Calculated properties

According to PBE, Ti3V2Si3 in P63/mcm (-3% biaxial strain in the (10-10) plane) has a computed energy gap of 0.0 eV.

According to PET-OMAD-S+D3(BJ) (machine-learned potential), InTe in P63/mmc (remark: without LO-TO splitting) has an ω_max(Γ) of 209 1/cm.

At the GFN1-xTB (tight binding) level, ordered Sn₀.₁Ge₀.₉ in R3m ([11̄00] axis strained uniaxially by -2.4%) (remark: doubtful: the k-mesh, or the interpolation on it, may be too coarse) shows a D(E) averaged from about 0.2 eV below to about 0.2 eV above EF of 0.064 states/eV per atom.

At the PBEsol level, N₂SrTi in P4/nmm (remark: doubtful) shows a total (electronic + ionic) dielectric constant of 31.

At the PBE level, a 2D sheet of HfSe₂ (biaxial strain ε∥ = -0.8%) shows a computed direct band gap of 1.541 eV.

According to LDA, CuO in P6₃mc has a bulk modulus B of 163 GPa.

According to PBE, Mo2WN3 in P-6m2 has a D(E) averaged from about 0.2 eV below to about 0.2 eV above EF of 0.552 states/eV per atom.

At the PBEsol level, BrCs in P6₃/mmc shows a shear modulus (VRH average) of 2.33 GPa, an aggregate Young's modulus Y (VRH) of 6.47 GPa, a ΔE relative to the CsCl-type structure of 40.84 meV per atom and a Poisson's ratio (Voigt–Reuss–Hill average) of 0.387. Experiment gives BrCs (CsCl structure, Pm-3m) a shear modulus of 8.81 GPa (300 K, Hill average of single-crystal constants, ultrasonic pulse). Experiment gives BrCs (CsCl type, Pm-3m) a Poisson's ratio of 0.262 (single crystal, 298 K, Hill average of single-crystal constants, ultrasonic pulse). Experiment gives BrCs (Pm-3m) a Young's modulus of 23.4 GPa (polycrystal, 220 K, Hill average computed from single-crystal elastic constants).

At the r2SCAN+rVV10 level, AuTlTe2 in I-4m2 (on the lattice of AgTlTe2) shows a computed energy gap of 0.0 eV.

According to PET-OMAD-S (machine-learned potential), Pb3Ge5 in Pm has a formation energy of 0.2 eV per atom.

According to r2SCAN, rhombohedral CsGeI₃ has a V/N of 44 Å³/atom. In the lab, it shows a volume of 42.79 Å³/atom (293 K, diffraction).

According to PBE, AlGaO₃ in Cm has a V/N of 10 Å³/atom.

According to rev-vdW-DF2, Hf2SSe2Te in P3m1 has a D(E) averaged from about 0.2 eV below to about 0.2 eV above EF of 0.350 states/eV per atom.

According to LDA, CoCuNiTi in P4mm (remark: doubtful) has a D(E) averaged from about 0.2 eV below to about 0.2 eV above EF of 0.759 states/eV per atom and an average Fermi velocity of 1.618 10⁵ m/s.

At the PET-OMat-S (machine-learned potential) level, ordered Sc₀.₈In₀.₂N in Immm shows a bulk modulus B of 187 GPa.

At the MACE-MPA-0 (machine-learned potential) level, Pb2HfNbO6 in P4mm (remark: without LO-TO splitting) shows an ω_max(Γ) of 592 1/cm.

At the PBEsol level, CoNiRu in P2₁/m (biaxial ε∥ = +1.5%, (100) plane) shows a unit cell dimension a of 4.303 Å, a cell length b of 2.594 Å, a lattice parameter c of 6.265 Å, a crystallographic density Dx of 10.39 g/cm³, a mean nearest-neighbour distance of 2.487 Å and a shortest center-to-vertex distance in the Co coordination polyhedron of 2.487 Å.

At the PBEsol level, O₆Pb₂SnTi in I4/m shows a unit cell dimension a of 5.617 Å, a lattice parameter c of 8.074 Å, a crystallographic density Dx of 8.825 g/cm³ and a mean nearest-neighbour distance of 2.104 Å.

According to RPBE, TiW in Pm3̄m ([111] axis strained uniaxially by +2.4%) has a V/N of 16 Å³/atom.

At the HSE06 level, SnSi4Ge5 in I-4m2 shows a computed energy gap of 0.9 eV.

At the PBE level, sc As shows a bulk modulus B of 80 GPa. In experiments on As (R-3m), the bulk modulus is 63.1 GPa (298 K).

At the PBEsol level, a sheet of NbSSe (on the lattice of MoSSe) (remark: without LO-TO splitting) shows an ω_max(Γ) of 402 1/cm.

According to HSE06@PBE, K4AgAuBi2 in C2/m (-1% biaxial strain in the (100) plane) has a computed direct band gap of 1.717 eV.

At the PBE level, Co₄Li₂ScTa in R3̄m shows a D(E) averaged from about 0.2 eV below to about 0.2 eV above EF of 0.743 states/eV per atom.

According to PBEsol, ordered Ta₀.₅Nb₀.₅N in P3m1 ([112̄0] axis strained uniaxially by -2%) has a unit cell dimension a of 2.951 Å, a lattice parameter c of 16.68 Å, a crystallographic density Dx of 12.12 g/cm³, a mean nearest-neighbour distance of 2.182 Å, a shortest center-to-vertex distance in the Ta coordination polyhedron of 2.178 Å and a longest center-to-vertex distance in the Ta coordination polyhedron of 2.206 Å.

According to PBEsol, Ga4TeSe2S in Cm (-2.4% biaxial strain in the (001) plane) (remark: doubtful: the gap is so narrow that the bands may be inverted) has an electron band mass of 0.16 mₑ.

According to PBEsol, CN₄Zr₅ in R3̄m (biaxial ε∥ = -0.8%, (101̄0) plane) has a V/N of 12 Å³/atom.

At the MACE-MPA-0 (machine-learned potential) level, ZrO2 in P42/nmc (-2.4% biaxial strain in the (001) plane, other dimensions held) shows an E_strained − E_unstrained of 23.73 meV per atom and a half-trace of the in-plane stress tensor (compression negative) of -14.26 GPa.

According to PBE+D3(BJ), ordered InTe₀.₂₅Se₀.₅S₀.₂₅ in P3m1 has a bulk modulus B of 27 GPa.

At the CHGNet 0.3.0+D3(BJ) (machine-learned potential) level, InS in C2/m (+1% biaxial strain in the (010) plane) (remark: doubtful: it relaxed to a cell whose proportions differ from the given one's by over 8%; without LO-TO splitting) shows an ω_max(Γ) of 166 1/cm. In the lab, unstrained InS (Pnnm) shows a highest zone-centre phonon of 317.6 cm⁻¹ (single crystal, 300 K, Raman scattering).

At the PBE level, ordered Ge₀.₃Si₀.₇ in Cm ([010] axis strained uniaxially by -1.6%) (remark: doubtful: the gap is so narrow that the bands may be inverted) shows an electron band mass of 0.26 mₑ.

At the GW (G₀W₀@PBEsol) level, AlB₃N₄ in P4̄3m (uniaxially strained by +4.5% along [111], zero transverse strain) shows a computed direct band gap of 4.953 eV.